{"compound": "Co₂CuNi", "space_group": "No. 65", "method": "MACE-MPA-0 (machine-learned potential)", "bulk modulus [GPa]": 200}
{"compound": "ScPb₂SbO₆", "space_group": "No. 123", "system": "8 GPa", "method": "r2SCANh", "calculated smallest direct gap [eV]": 3.381}
{"compound": "Ca₄P₂O", "space_group": "No. 139", "method": "DFT (PBEsol)", "lowest optical phonon at the zone centre (negative if imaginary) [cm⁻¹]": 103.0}
{"compound": "SnSiO4", "space_group": "P21", "method": "DFT (PBEsol)", "volume [Å³ per atom]": 18.0}
{"compound": "cubic BaFeO₃", "space_group": "No. 221", "system": "(001) in-plane biaxial strain of +1%", "method": "PW91", "magnetic moment [μB per atom]": 0.70, "measured": "unstrained BaFeO3 (cubic perovskite, Pm-3m): saturation moment per atom = 0.7 μB (powder, in a saturating field, magnetisation)"}
{"compound": "Hg₆SeS₂Te₃", "space_group": "No. 157", "system": "lattice fixed to that of Cd₆SeS₂Te₃", "method": "Stillinger-Weber (force field)", "lowest optical phonon at the zone centre (negative if imaginary) [cm⁻¹]": 43.66}
{"compound": "RbLuSe₂", "space_group": "No. 166", "system": "under uniaxial strain of +3% in the [0001] direction, other dimensions fixed", "method": "SevenNet-0+D3(BJ) (machine-learned potential)", "lowest optical phonon at the zone centre (negative if imaginary) [cm⁻¹]": 56.40}
{"compound": "CdMn₂ZnSe₄", "space_group": "No. 6", "system": "(100) in-plane biaxial strain of -1.5%", "method": "DFT (PBE)", "magnetic moment [μB per atom]": 0.00}
{"compound": "TiRhPdSn", "space_group": "No. 216", "system": "15 GPa", "method": "DFT (PBEsol)", "lattice constant a [Å]": 6.189, "density [g/cm³]": 10.53, "mean distance to the nearest neighbour [Å]": 2.680, "mean distance from the Ti site to its 8 nearest neighbours [Å]": 2.680}
{"compound": "Pt₃NiGe₂Si₂", "space_group": "No. 6", "system": "(100) in-plane biaxial strain of +1%", "method": "DFT (PBEsol)", "volume [Å³ per atom]": 15.0}
{"compound": "Mo2S2SeTe", "space_group": "P3m1", "system": "+1% biaxial strain in the (0001) plane", "method": "rVV10", "lowest optical phonon at the zone centre (negative if imaginary) [cm⁻¹]": 24.57}
{"compound": "NaCl-type cadmium selenide", "method": "MACE-MPA-0 (machine-learned potential)", "volume [Å³ per atom]": 23.7, "measured": "CdSe (P63mc): volume = 28.05 Å³/atom (diffraction)"}
{"compound": "GaAl₂As₃", "space_group": "No. 119", "method": "r2SCAN meta-GGA", "longitudinal speed of sound in a polycrystal [km/s]": 5.690, "transverse speed of sound in a polycrystal [km/s]": 3.307, "elastic Debye temperature [K]": 385.0}
{"compound": "hexagonal tungsten(VI) oxide", "space_group": "No. 191", "method": "DFT (PBEsol)", "energy relative to the P21/c structure [meV/atom]": 21.12}
{"compound": "Heusler TiFe₂Sn", "space_group": "No. 225", "system": "(001) in-plane biaxial strain of -1.5%", "method": "DFT (PBEsol)", "remark": "without LO-TO splitting", "highest zone-center phonon [cm⁻¹]": 286}
{"compound": "cubic BTO", "space_group": "No. 221", "system": "uniaxially strained by +1.5% along [111]", "method": "r2SCAN meta-GGA", "volume [Å³ per atom]": 13.0, "measured": "unstrained BaTiO3 (Pm-3m): volume = 13.61 Å³/atom (diffraction)"}
{"compound": "InBNAs", "space_group": "P3m1", "method": "rev-vdW-DF2", "lattice constant a [Å]": 2.973, "lattice constant c [Å]": 15.58, "density [g/cm³]": 5.977, "mean distance to the nearest neighbour [Å]": 2.114, "shortest distance from As to its first shell of neighbours [Å]": 1.991, "longest distance from As to its first shell of neighbours [Å]": 2.077}
{"compound": "Mg3Cu5S7Se", "space_group": "P3m1", "method": "MACE-MPA-0 (machine-learned potential)", "lowest optical phonon at the zone centre (negative if imaginary) [cm⁻¹]": 20.47}
{"compound": "InGa₃P₂Sb₂", "space_group": "No. 160", "method": "PET-MAD-S 1.6 (machine-learned potential)", "elastic constant C44 [GPa]": 30.36, "Poisson's ratio (Hill average)": 0.263, "Vickers hardness (empirical estimate) [GPa]": 4.970, "longitudinal speed of sound in a polycrystal [km/s]": 4.503, "transverse speed of sound in a polycrystal [km/s]": 2.554, "elastic Debye temperature [K]": 285.8}
{"compound": "TiNbGe₄", "space_group": "No. 22", "system": "(001) in-plane biaxial strain of -4.5%", "method": "DFT (PBE)", "volume [Å³ per atom]": 15.2}
{"compound": "In₃P₂As", "space_group": "No. 44", "method": "DFT (PBEsol)", "formation energy [eV per atom]": -0.20}
{"compound": "NaTiNBr", "space_group": "R3m", "system": "+1.5% biaxial strain in the (0001) plane", "method": "optB86b-vdW", "remark": "doubtful", "density of states within about 0.2 eV of the Fermi level [states/eV per atom]": 0.324, "spin polarisation near the Fermi level [%]": 83.96}
{"compound": "Mg₂GeSiN₄", "space_group": "No. 7", "system": "uniaxially strained by +1% along [100]", "method": "DFT-LDA", "hole mass (harmonic mean over directions) [m_e]": 1.562, "energy relative to the unstrained cell [meV/atom]": 0.860, "uniaxial stress, positive in tension [GPa]": 2.651}
{"compound": "ordered Hf₀.₅Zr₀.₅O₂", "space_group": "No. 115", "system": "6 GPa", "method": "rev-vdW-DF2", "electron effective mass [electron masses]": 0.85}